First-principles data

According to DFT-r2SCAN, rhombohedral Sc-Pt-Zn compound Sc4Pt3Zn (R-3m, no. 166) has a bulk modulus of 130 GPa.
According to r2SCAN+rVV10, a (150)-oriented surface of orthorhombic ScGe2 (scandium germanide) (Cmcm, no. 63) has a surface energy of 1.32 J/m2.
According to DFT-r2SCAN, rhombohedral Y6RuO12 (yttrium ruthenium oxide) (R-3, no. 148) has a density of 5.38 g/cm³, an energy above competing phases of 15 meV/atom and a cohesive energy of 6.70 eV/atom.
At the GW (G0W0@r2SCAN) level, As2SeS2 (P21/c) (start: r²SCAN) shows a theoretical band gap of 2.01 eV. Experiment gives As2SeS2 (amorphous) an optical gap of 1.79 eV (298 K, glass; edge at 15% transmission, 0.178 cm thick (absorption about 8 cm-1), optical transmission).
According to DFT-r2SCAN, the (011) surface of Zr3InN (Cmcm) has a surface energy of 1.72 J/m2.
According to HSEsol, triclinic Ag16Ga8Al8TeSe31 (P1, no. 1) has a theoretical band gap with spin-orbit coupling of 1.69 eV, a density of 5.44 g/cm³ and an energy above competing phases of 4 meV/atom.
At the HSE06, as a correction to r2SCAN+rVV10 level, the (100) surface of ZnTiN2 (Pna21) (against: water) shows an ionisation energy by HSE06 of 5.25 eV and an electron affinity by HSE06 of 1.71 eV.
According to DFT-r2SCAN, the (010) surface of YPdSn2 (Cmcm) has a surface energy of 0.51 J/m2.
At the r2SCAN+U level, Pb3Fe2Te2O12 (Cc) shows a largest atomic moment of 3.99 μB, a magnetisation of 0.00 T and a lead of parallel spins over the best other order of -41 meV per magnetic atom.
According to r2SCAN+rVV10, cubic Mn-Rh compound MnRh3 (Pm-3m, no. 221) has an energy of formation of -0.22 eV/atom.
At the r2SCANh level, orthorhombic Mg15CdSe8S8 (Fmm2, no. 42) shows a volume of 24.5 Å³/atom.
According to r2SCAN+rVV10, monoclinic NaSb (sodium antimonide) (P21/c, no. 14) has an energy of formation of -0.44 eV/atom. Experiment gives it a formation enthalpy of -64 kJ/mol (298 K, thermochemical tables).
At the DFT-PBEsol level, orthorhombic Pd-Ga compound Pd5Ga3 (Pbam, no. 55) shows a shear modulus of 45 GPa and a Young's modulus of 124 GPa.
According to r2SCAN, for its lowest face, monoclinic Mg6Se5S (C2/m, no. 12) has a surface energy of 0.40 J/m² and an ionisation energy of the face of 5.60 eV.
According to DFT-HSE06, PrScO3 (Pnma) (remark: 4f levels left out) has a theoretical band gap of 6.09 eV. When PrScO3 (Pnma) is measured, the band gap is 4.74 eV.
At the r2SCAN+rVV10 level, Sr3GeS4 (R3m) shows a density of 3.64 g/cm³, an energy above competing phases of 32 meV/atom and a cohesive energy of 4.71 eV/atom.
According to DFT-r2SCAN, the (11-26) surface of Zr2TaB6 (P6/mmm) has a work function of 3.99 eV.
According to r2SCAN+rVV10, orthorhombic BiSbSe3 (Pnma) has a volume of 28.0 Å³/atom.
At the DFT-PBEsol level, the monoclinic Hf3C2O (10-2) surface (C2/m, no. 12) shows a work function of 2.75 eV.
According to r2SCAN+U+rVV10, cubic CaMo2O4 (calcium molybdenum oxide) (Fd-3m, no. 227) has an energy of formation of -2.36 eV/atom.
At the DFT-HSE06 level, aragonite CaCO3 (Pnma) shows a volume of 11.4 Å³/atom. As measured, it has a volume of 11.35 Å³/atom (diffraction).
According to DFT-r2SCAN, Ti5TaC3 (C2/m) has a bulk modulus of 207 GPa.
According to DFT-r2SCAN, the (103) surface of DyPt2Ge2 (I4/mmm) has a surface energy of 0.78 J/m2.
At the DFT-r2SCAN level, ScMn4Al8 (I4/mmm) shows an energy of formation of -0.34 eV/atom.